First-principles data

| crystal | space group | system | method | remark | result | lab value |
|---|---|---|---|---|---|---|
| Mg2MnSe3 | Imm2 | spins parallel | DFT-PBEsol | - | net spin moment 0.83 μB/atom | - |
| WO3 | Pm-3m | - | MN12-SX | doubtful | average electron effective mass 0.28 m₀ | WO3 (P21/c): electron mass 0.9 m_e (298 K, approximate value) |
| Ta2MnPt9 | P4/mmm | - | rSCAN | - | net spin moment 0.41 μB/atom | - |
| MgCN2 | R-3m | uniaxial strain ∥ [0001]: -1% | PET-OMat-S (machine-learned potential) | - | strain energy per atom 1.135 meV/atom; longitudinal stress in uniaxial tension (+) or compression (−) -3.171 GPa | - |
| MgHg3Se4 | Pc | - | ωB97X | doubtful: it includes the strain energy of another functional's geometry | energy per atom referenced to the I-42m atomic arrangement 0.624 meV/atom | - |
| La8P3NS3 | R-3m | ε_biax = +2% in the (10-10) plane | DFT (r2SCAN) | - | average DOS within approximately ±0.4 eV of the Fermi level 0.607 states/eV per atom; strain energy per atom 8.017 meV/atom; avg. in-plane stress (+ = tension) 2.357 GPa | - |
| V2AlC MAX phase | P63/mmc | ε_biax = +0.75% in the (10-10) plane | DFT (r2SCAN) | - | cell length c 13.22 angstrom; theoretical density 4.891 g/cm^3; mean nearest-neighbor separation 2.193 angstrom; d_min(V–first shell) 2.011 angstrom; maximum first-shell bond length around vanadium 2.020 angstrom; out-of-plane strain ε⊥ for the (10-10) orientation -0.412 % | unstrained V2AlC (P63/mmc): c = 13.128 Å (powder, X-ray diffraction), density 4.81 g/cm³ (polycrystal) |
| U3O8 | Cmmm | starting from the C222 structure | PBEsol+SOC | - | total-energy difference E − E_Cmmm 0.00 meV/atom | - |
| Ba2Sc2O5 | P4/mmm | pressure: 6 GPa | revPBE0 | - | calculated energy gap 3.86 eV | - |
| ZrRuCoGa | F-43m | - | optPBE-vdW | - | frequency of the lowest Γ-point optical mode (negative values denote imaginary frequencies) 180.5 cm^-1 | - |
| CdPb3S2SeTe | I4mm | same cell size and shape as MgPb3S2SeTe | SCAN+rVV10 | - | calculated energy gap 0.00 eV | - |
| In3GaAs3P | P4/mmm | -1.2% biaxial strain in the (001) plane | DFT (r2SCAN) | - | out-of-plane strain ε⊥ for the (001) orientation 0.677 % | - |
| CH7In3O | P-1 | - | rVV10 | - | E_f 0.21 eV/atom | - |
| MnNi3Co | I4mm | - | DFT (r2SCAN) | - | mean atomic volume 11.4 Å³ per atom | - |
| Mn4SnC2As | P-6m2 | - | DFT-PBEsol | not the ground state | elastic constant C44 83.75 GPa; Poisson's ratio (Hill) 0.309; polycrystalline longitudinal sound velocity 6.132 km/s; speed of sound (shear waves, polycrystal) 3.222 km/s; Debye temperature ΘD from the average sound velocity 475.9 K | - |
| C2H4N2S2 | P21/c | - | rVV10 | - | calculated minimum vertical band gap 2.127 eV | - |
| scheelite LuNbO4 | I41/a | +0.8% biaxial strain in the (001) plane | hybrid DFT (HSE06) | - | out-of-plane strain ε⊥ for the (001) orientation -0.486 % | - |
| Sc2MnAuC | P4/mmm | - | DFT (LDA) | not the ground state; doubtful | mean atomic volume 14.5 Å³ per atom | - |
| B6NP4As | P3m1 | - | DFT (LDA) | doubtful: it includes the strain energy of another functional's geometry | E_f -0.32 eV/atom | - |
| C6H5IN2 | P-1 | - | r2SCAN+D4 | doubtful | mh* (harmonic average over directions) 3.687 m₀ | - |
| scheelite-type YVO4 | I41/a | - | r2SCANh | - | calculated minimum vertical band gap 4.152 eV | YVO4 (I41/amd): band gap 3.5 eV |
| Ag2B2S2TeSe | C2 | - | r2SCAN+SOC | - | mean atomic volume 18.5 Å³ per atom | - |
| Tl2WBr6 | Fm-3m | - | DFT (LDA) | doubtful: it includes the strain energy of another functional's geometry | E_f -0.82 eV/atom | - |
| EuMg2Ge2 | I4/mmm | - | hybrid DFT (HSE06) | - | average DOS within approximately ±0.2 eV of the Fermi level 0.276 states/eV per atom; spin polarization P close to the Fermi level 32.34 %; largest local spin magnetic moment μ_spin 6.720 Bohr magnetons | - |